Simulation summary

Q: What does PET-OMat-S (machine-learned potential) give for monoclinic In$_3$Al$_2$P$_2$N$_2$As (space group Pm) (+3% uniaxial strain along [001])?
A: The volume is 20 Å³/atom.

Q: What does DSH give for tetragonal potassium monouranate (space group I4/mmm) (+2% biaxial strain in the (100) plane)?
A: The calculated band gap is 6.2 eV.

Q: What does DFT (r2SCAN) give for orthorhombic NiZn$_2$O$_4$ (space group Imma) (-2.25% biaxial strain in the (010) plane)?
A: The longest distance from Ni to its first shell of neighbours is 1.924 Å and the strain normal to the (010) plane is 1.948 %.

Q: What does PET-OMAD-S (machine-learned potential) give for tetragonal SrAuIn$_2$Ge (space group I4mm)?
A: The shear modulus (Hill average) is 23.47 GPa, the Young's modulus (Hill average) is 62.11 GPa, the elastic constant C11 is 81.08 GPa, the elastic constant C12 is 42.96 GPa, the elastic constant C13 is 44.54 GPa and the elastic constant C33 is 104.2 GPa.

Q: What does HSE06+D3 give for 3R-molybdenum(IV) selenide (space group R3m) (+1% uniaxial strain along [0001])?
A: The mean electron mass is 0.54 m_e.
When MoSe2 (1H monolayer, P63/mmc) is measured, the electron mass is 0.8 m_e (monolayer, temperature dependence of Shubnikov-de Haas oscillation amplitude).

Q: What does PET-OMat-S (machine-learned potential) give for orthorhombic Ir$_3$Fe$_3$Cu$_2$ (space group Cmmm) (-1.2% biaxial strain in the (001) plane)?
A: The energy relative to the unstrained cell is 3.376 meV/atom and the mean in-plane stress, positive in tension is -3.595 GPa.

Task: estimate the hybrid DFT (HSE06) result for CuAl2O4 (space group Fd-3m) (-0.5% uniaxial strain along [111]).
Answer: largest spin moment on one atom 0.825 μB

Q: What does HSE06+D3(BJ) give for tetragonal Sn$_4$Ta$_4$TeSe$_3$ (space group I4mm) (+2% biaxial strain in the (001) plane)?
A: The calculated band gap is 0.0 eV.

Q: What does PET-OMAD-S (machine-learned potential) give for cubic V$_7$Ag (space group Im$\bar{3}$m) (remark: without LO-TO splitting)?
A: The top optical phonon is 317 cm-1.

Task: estimate the DFT (PBEsol) result for orthorhombic CsKMgPb (space group Amm2).
Answer: energy of formation -0.1 eV/atom

Q: What does SevenNet-0 (machine-learned potential) give for Mo12Co3Ir (space group Fm-3)?
A: The energy of formation is -0.1 eV/atom.

Q: What does DFT (PBEsol) give for trigonal Pt$_2$Al$_3$ (space group P$\bar{3}$m1) (+2.4% uniaxial strain along [0001], other dimensions held)?
A: The density of states within about 0.2 eV of the Fermi level is 0.173 states/eV per atom, the energy relative to the unstrained cell is 8.349 meV/atom and the uniaxial stress, positive in tension is 6.816 GPa.

Q: What does DFT (r2SCAN) give for rhombohedral InSc$_2$Al$_4$N$_7$ (space group R3m) (+2% biaxial strain in the (0001) plane)?
A: The calculated smallest direct gap is 2.037 eV.

Q: What does N12 give for tetragonal Cd$_4$MnS$_4$Se (space group I$\bar{4}$) (spins alternating (001) planes)?
A: The largest spin moment on one atom is 4.181 μB.

Q: What does MS0 give for monoclinic FeNb$_2$S$_6$ (space group Cm) (-1.6% uniaxial strain along [010]) (remark: doubtful)?
A: The mean electron mass is 0.88 m_e.

Q: What does PET-OMat-S (machine-learned potential) give for tetragonal Cr$_2$Mn$_3$Al (space group P4/mmm)?
A: The shear modulus (Hill average) is 114.3 GPa, the Young's modulus (Hill average) is 282.4 GPa, the elastic constant C11 is 336.4 GPa, the elastic constant C12 is 88.79 GPa, the elastic constant C13 is 102.1 GPa and the elastic constant C33 is 337.7 GPa.

Q: What does DFT (LDA) give for monoclinic As$_4$Se$_2$S$_3$ (space group C2/c) (-3.6% uniaxial strain along [100])?
A: The median energy of the optical transitions is 3.185 eV.

Q: What does DFT (r2SCAN) give for tetragonal Zr$_5$Al$_3$ (space group I4/mcm) (-0.75% uniaxial strain along [001])?
A: The energy relative to the unstrained cell is 0.631 meV/atom and the uniaxial stress, positive in tension is -1.139 GPa.

Q: What does DFT (PBEsol) give for trigonal Ti$_5$Mo$_4$ (space group P$\bar{3}$m1) (+2.4% biaxial strain in the (10-10) plane)?
A: The density of states within about 0.2 eV of the Fermi level is 1.279 states/eV per atom, the energy relative to the unstrained cell is 9.024 meV/atom and the mean in-plane stress, positive in tension is 3.498 GPa.

Q: What does MACE-MPA-0+D3(BJ) (machine-learned potential) give for Tl2O2ClBr (space group Pmm2) (remark: without LO-TO splitting)?
A: The top optical phonon is 550 cm-1.

Task: estimate the GAM result for ScCsTe2O8 (space group P-3m1) (on the lattice of ScCsSe2O8).
Answer: mean electron mass 0.55 m_e

Task: estimate the r2SCAN+D3(BJ) result for orthorhombic TaW$_3$S$_4$Se$_4$ (space group Imm2) (-2.4% biaxial strain in the (010) plane).
Answer: lattice constant a 3.195 Å, lattice constant b 25.67 Å, lattice constant c 5.527 Å, density 8.622 g/cm³, mean distance to the nearest neighbour 2.441 Å and shortest distance from S to its first shell of neighbours 2.392 Å

Task: estimate the DFT (r2SCAN) result for trigonal ZnPbSeTe (space group P3m1).
Answer: density 5.949 g/cm³, mean distance to the nearest neighbour 2.673 Å, lattice constant a 4.277 Å, lattice constant c 25.33 Å and mean distance from the Pb site to its 4 nearest neighbours 3.067 Å

Q: What does DFT (PBEsol) give for trigonal SnB$_2$O$_3$F$_2$ (space group P31m)?
A: The hole mass (harmonic mean over directions) is 1.487 m_e, the shear modulus (Hill average) is 48.10 GPa, the Young's modulus (Hill average) is 115.6 GPa, the elastic constant C11 is 229.8 GPa and the elastic constant C12 is 62.32 GPa.